DFT results

| crystal | space group | system | theory | remark | result | expt. |
|---|---|---|---|---|---|---|
| Y2Ir3GaSi4 | C222 | Pb substituting for Si (site 3 of 3), 1 in 12 | PBEsol | - | substitution energy 1.75 eV | - |
| Be₂Zn₃Se₅ | No. 160 | neutral vacant selenium site (VSe) (site 4 of 5), relative to the pure elements, supercell of 40 atoms | PBEsol | - | defect formation energy 5.00 eV | - |
| Pb₃GeSi₄C₄Sn₄ | No. 5 | - | PBEsol | doubtful: it relaxed to a cell whose proportions differ from the given one's by over 8% | volume 20.0 Å³/atom | - |
| SnGeS₂ | No. 14 | - | optB88-vdW | - | calculated band gap 1.15 eV | - |
| BaMnPF | P4/nmm | (100) surface, 3.9 Å film | LDA | - | work function 3.17 eV | - |
| AuAgSn2 | P21/m | (001) surface, 21.1 Å film | HSEsol | doubtful: it includes the strain energy of another functional's geometry | surface energy 0.55 J/m2 | - |
| FeNi2 | I4/mmm | (110) surface, 8.7 Å film | PET-OMat-S (machine-learned potential) | - | surface energy 2.44 J/m2 | - |
| Ti3Cu4Ge2 | P31m | neutral Ge-on-Cu antisite (12-fold site), 27-atom cell | HSE06 | - | density of states within about 0.4 eV of the Fermi level 0.384 states/eV per atom | - |
| NbO | No. 221 | - | r2SCAN | - | volume 12.5 Å³/atom | volume 12.44 Å³/atom (diffraction) |
| TiO2-II | Pbcn | Ba substituting for Ti, 1 in 16 | GAM | doubtful: it includes the strain energy of another functional's geometry | substitution energy 5.03 eV | - |
| MgTi₂Pd₉ | No. 123 | neutral magnesium on the palladium site (MgPd) (site 4 of 4), 48 atoms per supercell | PBEsol | - | density of states within about 0.4 eV of the Fermi level 0.505 states/eV per atom | - |
| In₄GaPAs₄(0 1 0) surface | No. 8 | 6.3 Å thick layer | PBEsol | - | surface energy 0.62 J/m2 | - |
| Co₂AlSi₂ | No. 164 | scandium on the aluminum site (ScAl), 1 of 9 replaced | optB88-vdW | doubtful: it includes the strain energy of another functional's geometry | substitution energy 0.26 eV | - |
| Ca2Ag3AlSn4 | P-4m2 | neutral Ag interstitial, 30-atom cell | OFR2 | - | density of states within about 0.4 eV of the Fermi level 0.223 states/eV per atom | - |
| Y₃RhPd₂In₂Sn(0 1 0) surface | No. 38 | 13.2 Å thick layer | r2SCAN | - | density of states within about 0.2 eV of the Fermi level 0.637 states/eV per atom | - |
| InGaF₆ | No. 148 | - | HISS | - | calculated widest gap near the Fermi level 8.317 eV; calculated gap between filled and empty levels 8.317 eV | - |
| BaCu2HfSe4 | I222 | (100) surface, 12.6 Å film | r²SCAN+SOC | doubtful: it includes the strain energy of another functional's geometry | surface energy 0.44 J/m2 | - |
| In₂Ga₃BAs₆ | No. 6 | - | PBEsol | - | reflectance at 589 nm 41.46 %; refractive index at 589 nm 4.217; extinction coefficient at 589 nm 1.264; refractive index at 193 nm 1.073; extinction coefficient at 193 nm 2.545 | - |
| VS₂ | No. 64 | 2D sheet, 4 layers thick | rev-vdW-DF2 | - | density of states within about 0.2 eV of the Fermi level 0.567 states/eV per atom; spin polarisation near the Fermi level -34.24 %; largest spin moment on one atom 0.747 μB | - |
| Cs2La2SnPbF12 | P3 | - | PET-MAD-S 1.6 (machine-learned potential) | - | bulk modulus 48 GPa | - |
| MgO | - | lutetium on the magnesium site (LuMg), 1 of 27 replaced | HSE06 | - | calculated widest gap near the Fermi level 6.032 eV; calculated gap between filled and empty levels 0.000 eV | undoped MgO (rock-salt, Fm-3m): band gap 7.8 eV (approximate) |
| WAg | Cmme | (100) surface, 7.9 Å film | HSE06 | - | work function 3.86 eV | - |
| La₂Rh₂Au | No. 65 | neutral gold on the rhodium site (AuRh), relative to the pure elements, supercell of 25 atoms | PBEsol | - | defect formation energy -0.18 eV | - |
| Ru₂IrO₆ | No. 164 | - | HSE06 | doubtful: it includes the strain energy of another functional's geometry | energy of formation -0.69 eV/atom | - |